Computed values

* α-Fe₂O₃, (0001) facet, Fe-terminated, with 3 O beneath, from the bulk band edges: DFT-HSE06 ionisation energy 6.01 eV [expt.: Fe2O3 (hematite (alpha, corundum type), R-3c): ionisation energy 6.6 eV (film, photoelectron spectroscopy)]
* RuSi₂ in Cmce, (001) facet, Ru-terminated, with 2 Si beneath, from the bulk band edges: DFT-HSE06 ionisation energy 4.76 eV
* tetragonal YOF in P4/nmm, (001) surface, ending in F over Y, from the bulk band edges: DFT-HSE06 ionisation energy 11.82 eV
* Sr₃ScSb₃ in P2₁/c, (001) facet, Sr-terminated, with Sb beneath, from the bulk band edges: DFT-HSE06 ionisation energy 3.62 eV
* BaZnP₂O₇ in P1̄, (010) facet, O-terminated, with O and O beneath, from the bulk band edges: DFT-r2SCAN ionisation energy 7.48 eV
* YF₃ in P3̄c1, (101̄1) facet, F-terminated, with half a plane of F, half a plane of F and Y beneath, from the bulk band edges: DFT-HSE06 ionisation energy 10.63 eV
* K3BS3 in P21/c, (001) surface, ending in K over KS, from the bulk band edges: r²SCAN+rVV10 ionisation energy 4.06 eV
* (H3O)2ZrF6 in C2/c, (11-2) surface, ending in F over F, H and F, from the bulk band edges: r²SCAN+rVV10 ionisation energy 9.70 eV
* Ca₂HfS₄ in Cmmm, (010) facet, HfS₂-terminated, with S beneath, from the bulk band edges: DFT-r2SCAN ionisation energy 6.72 eV
* KMnO₄ in Pnma, (210) facet, O-terminated, with O and KMnO₂ beneath, from the bulk band edges: DFT-HSE06 ionisation energy 8.94 eV
* CuBSeS in Cc, (010) facet, S-terminated, with B beneath, from the bulk band edges: DFT-HSE06 ionisation energy 5.53 eV
* MnAl₂O₄ spinel in Fd3̄m, (110) facet, terminated by half a plane of Al, with O beneath, from the bulk band edges: DFT-HSE06 ionisation energy 6.35 eV
* AuSbTe in C2/c, (001) facet, Sb-terminated, with Au beneath, from the bulk band edges: DFT-HSE06 ionisation energy 5.06 eV
* LiBrO₄·H₂O in C2/c, (101) facet, terminated by half a plane of O, with half a plane of O and H beneath, from the bulk band edges: DFT-r2SCAN ionisation energy 8.60 eV
* Ge2Se3S in Cm, (20-1) surface, ending in Se over Se and 2 Ge, from the bulk band edges: DFT-HSE06 ionisation energy 6.40 eV
* MgGa2V3O8 in C2/m, (001) surface, ending in half a plane of Mg over Ga, from the bulk band edges: DFT-HSE06 ionisation energy 4.44 eV
* Hg₂ZnTe₃ in Cc, (010) facet, HgTe-terminated, with HgTe beneath, from the bulk band edges: DFT-HSE06 ionisation energy 5.35 eV
* SrCrF₆ in C2/m, (010) facet, terminated by 2 F, with SrCrF₂ beneath, from the bulk band edges: r²SCAN+U ionisation energy 8.23 eV
* TaNbO₅ in Cc, (201̄) facet, O-terminated, with O, O, Ta, half a plane of O and Nb beneath, from the bulk band edges: DFT-r2SCAN ionisation energy 9.56 eV
* ScInS₂ in P6₃/mmc, (0001) facet, terminated by half a plane of In, with S beneath, from the bulk band edges: DFT-r2SCAN ionisation energy 4.21 eV
* Zn₂Sn₂As₃P in C2, (110) facet, terminated by half a plane of As, with Zn, As and Sn beneath, from the bulk band edges: DFT-HSE06 ionisation energy 4.71 eV
* LaInTeO₆ in P312, (101̄0) facet, In-terminated, with 2 O beneath, from the bulk band edges: DFT-r2SCAN ionisation energy 6.56 eV
* In₄Sn₃O₁₂ in P1, (104̄) facet, terminated by 3 O, with O beneath, from the bulk band edges: DFT-r2SCAN ionisation energy 7.32 eV
* antifluorite Li2Se in Fm-3m, (331) surface, ending in Li over Se, from the bulk band edges: DFT-r2SCAN ionisation energy 5.29 eV
* Y₃BiO₇ in P1̄, (102) facet, terminated by 3 O, with 3 O and O beneath, from the bulk band edges: DFT-r2SCAN ionisation energy 6.73 eV
* Sr₃GaRhO₆ in R3̄c, (101̄1) facet, terminated by half a plane of Rh, with O beneath, from the bulk band edges: DFT-HSE06 ionisation energy 4.58 eV
* Tl₂HfSe₃ in P2₁/m, (100) facet, Tl-terminated, with Se beneath, from the bulk band edges: DFT-HSE06 ionisation energy 3.83 eV
* Au₃SnP₇ in P2₁/m, (010) facet, Au-terminated, with 2 P beneath, from the bulk band edges: DFT-r2SCAN ionisation energy 5.34 eV
* Cu₂ZnSiSe₂S₂ in Fmm2, (111) facet, terminated by half a plane of Zn, with S beneath, from the bulk band edges: DFT-r2SCAN ionisation energy 5.37 eV
* johannsenite (CaMnSi₂O₆), (111̄) facet, CaO-terminated, with Si beneath, from the bulk band edges: DFT-HSE06 ionisation energy 5.37 eV
* VSe in P6₃/mmc, (101̄2) facet, Se-terminated, with 2 V beneath, from the bulk band edges: DFT-HSE06 ionisation energy 5.09 eV
* wurtz-stannite Cu₂ZnSiS₄, (010) facet, Cu₂S₂-terminated, with SiS beneath, from the bulk band edges: DFT-r2SCAN ionisation energy 5.09 eV